Simulation summary

We ran r2SCAN on Br2CaCl4Gd2NaO5Y3 (space group Cm) and found that its maximum atomic magnetic moment μ_max is 6.88 μ_B, its μ_0M_s is 0.00 T and its min(E_non-FM) − EFM is -13 meV per magnetic atom.
When O4OsSc (space group P2/c) is calculated with r2SCAN, the maximum atomic magnetic moment μ_max is 1.20 μ_B, the μ_0M_s is 0.00 T and the min(E_non-FM) − EFM is -141 meV per magnetic atom.
When IrO7V2 (space group P-1) is calculated with r²SCAN+rVV10, the maximum atomic magnetic moment μ_max is 0.43 μ_B, the μ_0M_s is 0.07 T, the unsigned degree of spin polarisation at EF is 99 % and the min(E_non-FM) − EFM is 11 meV per magnetic atom.
We ran r2SCAN on orthorhombic iron tetraboride (remark: the magnetic order is undecided) and found that its maximum atomic magnetic moment μ_max is 0.14 μ_B, its μ_0M_s is 0.06 T, its unsigned degree of spin polarisation at EF is 58 % and its min(E_non-FM) − EFM is 2 meV per magnetic atom.
We ran HSE06 on SrLa2Re4O12 (space group Pmm2) and found that its maximum atomic magnetic moment μ_max is 1.46 μ_B and its μ_0M_s is 0.56 T.
When VMoF8 (space group P21/c) is calculated with r²SCAN+U+rVV10 (remark: the magnetic order is undecided), the maximum atomic magnetic moment μ_max is 1.53 μ_B, the μ_0M_s is 0.00 T and the min(E_non-FM) − EFM is 0.0 meV per magnetic atom.
We ran r2SCAN on AlHfMn8Ti6 (space group Pm-3m) and found that its maximum atomic magnetic moment μ_max is 2.85 μ_B, its μ_0M_s is 0.61 T and its unsigned degree of spin polarisation at EF is 56 %.
When CoF2 (cobaltous fluoride) (space group Pbca) is calculated with r²SCAN+U, the maximum atomic magnetic moment μ_max is 2.64 μ_B, the μ_0M_s is 0.00 T and the min(E_non-FM) − EFM is -17.2 meV per magnetic atom. When CoF2 (rutile, P42/mnm) is measured, the ordered moment is 2.57 μB (powder, for Co, neutron diffraction).
When Cs2KCr3H12 (space group Pmna) is calculated with r2SCAN (remark: the magnetic order is undecided), the maximum atomic magnetic moment μ_max is 2.15 μ_B, the μ_0M_s is 0.14 T and the min(E_non-FM) − EFM is -85 meV per magnetic atom.
We ran r2SCAN on CsFeSiO4 (space group Imm2) and found that its maximum atomic magnetic moment μ_max is 3.58 μ_B, its μ_0M_s is 0.00 T and its min(E_non-FM) − EFM is -195 meV per magnetic atom.
We ran r²SCAN+U on O6Ti2W (space group P2/m) and found that its maximum atomic magnetic moment μ_max is 0.84 μ_B, its μ_0M_s is 0.00 T and its min(E_non-FM) − EFM is -120 meV per magnetic atom.
When FeInO4Zn (space group P-6m2) is calculated with r²SCAN+U, the maximum atomic magnetic moment μ_max is 3.83 μ_B, the μ_0M_s is 0.00 T and the min(E_non-FM) − EFM is -198 meV per magnetic atom.